Computed values

## AlGaInAs3 (P3m1, #156)
PBE0 results
computed band gap Eg: 1.55 eV

## Mg3Se2Te (P3m1, #156), -0.75% biaxial strain parallel to (0001)
mBJ results
computed band gap Eg: 2.81 eV

## Si5GeN8 (Pm, #6), -1.5% biaxial strain parallel to (001)
GFN1-xTB (tight binding) results
computed band gap Eg: 4.00 eV

## Ni2MnFe (P4/mmm)
PET-OMat-S (machine-learned potential) results
formation enthalpy: -0.03 eV/atom

## ZrPbO3 (I4/m, #87)
DFT-PBE results
remark: doubtful: it includes the strain energy of another functional's geometry
formation enthalpy: -2.45 eV/atom

## CaZrFe4 (F-43m)
DFT-PBEsol results
formation enthalpy: 0.01 eV/atom

## PbSi2 (P3m1, #156)
DFT-PBE results
calculated density: 5.394 g/cm³
average nearest-neighbor distance: 2.530 Å
lattice parameter a: 4.230 Å
unit-cell parameter c: 10.46 Å
average distance from the Pb site to its 4 nearest neighbors: 2.659 Å

## rock-salt TlBr (Fm-3m)
GW (G0W0 from PBE) results
computed minimum direct energy gap: 3.578 eV
experimental value: TlBr (Pm-3m): smallest direct gap = 3.02 eV

## Pt4S3Se5 (P3m1, #156), ordered, space group P3m1, 12% unlike pairs
r²SCAN+D3(BJ) results
computed minimum direct energy gap: 0.693 eV

## TiZrHfN3 (Imm2, #44), -1% biaxial strain parallel to (001)
DFT-PBE results
lattice parameter a: 3.135 Å
b lattice parameter: 4.435 Å
unit-cell parameter c: 9.570 Å
calculated density: 8.976 g/cm³
average nearest-neighbor distance: 2.203 Å
minimum distance from Zr to its nearest neighbors: 2.218 Å

## CrSb2 (Fdd2, #43), +1.5% biaxial strain parallel to (010)
PET-OMat-S (machine-learned potential) results
volume: 24.3 Å³/atom
experimental value: unstrained CrSb2 (Pnnm): volume = 22.59 Å³/atom (diffraction)

## Pt2Ni4Si3 (Amm2, #38), +1% strain applied along the [010] axis
DFT-PBE results
density of states within about 0.2 eV of the Fermi energy: 0.248 states/eV per atom
energy relative to the unstrained structure: 0.495 meV per atom
applied uniaxial stress (σ > 0 for tension): 1.285 GPa

## Sn3HfO8 (Pmmm, #47)
DFT-PBEsol results
longest center-to-vertex distance in the O coordination polyhedron: 2.213 Å

## GaB5N4P2 (Amm2, #38)
MACE-MPA-0+D3(BJ) (machine-learned potential) results
remark: doubtful: it relaxed to a cell whose proportions differ from the given one's by over 8%
formation enthalpy: -0.31 eV/atom

## FeRuO2F2 (C2/c, #15)
PBE+U results
volume: 14.4 Å³/atom

## VHfO4 (P2_1, #4), +3% biaxial strain in (010), no Poisson relaxation
DFT-PBE results
average nearest-neighbor distance: 1.911 Å
minimum distance from V to its nearest neighbors: 1.774 Å
longest center-to-vertex distance in the V coordination polyhedron: 2.279 Å